ordered Ni₃Si₀.₅Ge₀.₅ in No. 225, 1/1 SL; MACE-MPA-0 (machine-learned potential); volume 11.1 A^3/atom
MoPt2 in I4/mmm; EAM (force field); volume 15.3 A^3/atom; vs observed: MoPt2 (Immm): volume 15.06 Å³/atom (diffraction)
ordered CaCd₀.₅Zn₀.₅S₂ in No. 25; DFT-PBEsol; volume 25.8 A^3/atom
MgPbSeTe in No. 186; DFT-HSE06; volume 32.3 A^3/atom
NiPt2Zn in P4/mmm; DFT-PBEsol; volume 13.3 A^3/atom
GaGeSc₂Ti₂ in No. 129, 2/2 SL; DFT-PBEsol; volume 18.2 A^3/atom
V6GaNi in P-4m2, 2 + 2 superlattice; DFT-r2SCAN; volume 13.0 A^3/atom
LaTaO₄ (lanthanum tantalate) in No. 13; MACE-MPA-0 (machine-learned potential); volume 14.1 A^3/atom; vs observed: LaTaO4 (Cmc21): volume 13.61 Å³/atom (diffraction)
AlCdGaTi in No. 47, 3/3 SL; DFT-r2SCAN; volume 16.7 A^3/atom
LaSiZr₂ in No. 63; PET-MAD-S 1.6 (machine-learned potential); volume 24.7 A^3/atom
FeMnMo₂V₄ in No. 25; DFT-HSE06; volume 12.8 A^3/atom
CrMg₂MoN₄ in No. 187, 1/1 SL; PET-OMat-S (machine-learned potential); volume 9.3 A^3/atom
AgBaCa in No. 63; DFT-r2SCAN; volume 37.1 A^3/atom
HfSb₂ (hafnium diantimonide) in No. 129; vdW-DF; volume 26.0 A^3/atom; vs observed: HfSb2 (Pnnm): volume 24.00 Å³/atom (diffraction)
Co₄IrPtTi₂ in No. 123, 1/1 SL; DFT-r2SCAN; volume 12.4 A^3/atom
BiK₂S₂SbTe₂ in No. 6, 1/1 SL; MACE-MPA-0 (machine-learned potential); volume 32.2 A^3/atom